DFT results

When AuNa2 in I4/mcm is calculated with PET-MAD-S 1.6 (machine-learned potential), the atomic volume is 25 A^3/atom. In the lab, it shows a volume of 25.31 Å³/atom (diffraction). When In2AlAs3 in I-4m2 is calculated with PBE, the atomic volume is 27 A^3/atom. We ran PET-OMAD-S (machine-learned potential) on zinc-blende GaP in F-43m and found that its atomic volume is 20 A^3/atom. As measured, it has a volume of 20.24 Å³/atom (diffraction). When SnPbSi3CGe4 in Cm is calculated with r2SCAN, the atomic volume is 22 A^3/atom. We ran PET-MAD-S 1.6 (machine-learned potential) on CaF2-type nickel disilicide and found that its atomic volume is 13 A^3/atom. Measurements on it find a volume of 13.17 Å³/atom (diffraction). We ran PET-MAD-S 1.6 (machine-learned potential) on CoNbO4 in C2/m and found that its atomic volume is 12 A^3/atom. When it is measured, the volume is 11.76 Å³/atom (diffraction). When Ga3LuO6 in Cm is calculated with MACE-MPA-0+D3(BJ) (machine-learned potential), the atomic volume is 12 A^3/atom. When fluorite-type CoSi2 in Fm-3m is calculated with r2SCAN, the atomic volume is 13 A^3/atom. When it is measured, the volume is 12.87 Å³/atom (diffraction). We ran PET-OMAD-S (machine-learned potential) on ordered V6Cd0.5Hg0.5Ge in Fm-3 and found that its atomic volume is 14 A^3/atom. We ran PBE on ordered Sn0.8Ge0.2Se0.2Te0.8 in R3m and found that its atomic volume is 31 A^3/atom. We ran PET-OMAD-S (machine-learned potential) on K5AuAsP in P63mc and found that its atomic volume is 33 A^3/atom. When ordered In0.25Al0.75N in P3m1 is calculated with PET-MAD-S 1.6 (machine-learned potential), the atomic volume is 12 A^3/atom. When HfNi2Sb in P63/mmc is calculated with PET-OMat-S (machine-learned potential), the atomic volume is 16 A^3/atom. We ran PET-MAD-S 1.6 (machine-learned potential) on La3Ag4Sn4 in Immm and found that its atomic volume is 25 A^3/atom. When PbSnS2 in P4/mmm is calculated with MACE-MPA-0 (machine-learned potential), the atomic volume is 26 A^3/atom. When Li2Fe2PSb in P4mm is calculated with PET-OMat-S (machine-learned potential), the atomic volume is 15 A^3/atom. When t-tellurium is calculated with PET-OMAD-S+D3(BJ) (machine-learned potential) (remark: doubtful), the atomic volume is 30 A^3/atom. As measured, it has a volume of 33.99 Å³/atom (diffraction). We ran PW91 on ordered Al0.25In0.75P0.25As0.75 in Amm2 and found that its atomic volume is 27 A^3/atom. When AlB2N3 in Cc is calculated with PBEsol, the atomic volume is 9 A^3/atom. When Sn2SiGeO8 in Pm is calculated with PBEsol, the atomic volume is 10 A^3/atom. When BiIn2Ag3O6 in C2/m is calculated with PBE+D3, the atomic volume is 16 A^3/atom. When InKTe2 in I4/mcm is calculated with r2SCAN, the atomic volume is 35 A^3/atom. Experimentally, InKTe2 (I4/mcm) has a volume of 33.53 Å³/atom (diffraction). We ran SevenNet-l3i5 (machine-learned potential) on Fe2KAs2 in I4/mmm and found that its atomic volume is 20 A^3/atom. When Ga2ZnLi3Na3 in Cm is calculated with PET-OMat-S (machine-learned potential) (remark: doubtful), the atomic volume is 22 A^3/atom. When ordered Zn0.5Cd0.5Rh2O4 in F-43m is calculated with SevenNet-l3i5 (machine-learned potential), the atomic volume is 12 A^3/atom. When Mg5ZnO6 in C2/m is calculated with rigid-ion Morse (force field), the atomic volume is 9 A^3/atom. When CaI2 in Pnnm is calculated with PET-MAD-S 1.6 (machine-learned potential), the atomic volume is 41 A^3/atom. When Tl3AsSe2S in Cm is calculated with r2SCAN, the atomic volume is 29 A^3/atom. When L21 AlAu2Mn is calculated with PET-OMat-S (machine-learned potential), the atomic volume is 16 A^3/atom. When dhcp aluminum in P63/mmc is calculated with PBE, the atomic volume is 16 A^3/atom. When Al (Fm-3m) is measured, the volume is 16.60 Å³/atom (diffraction). When GeSi3C3Sn in P3m1 is calculated with PBE, the atomic volume is 14 A^3/atom. When B2 MnNi in Pm-3m is calculated with PBEsol, the atomic volume is 12 A^3/atom. As measured, it has a volume of 13.23 Å³/atom (diffraction).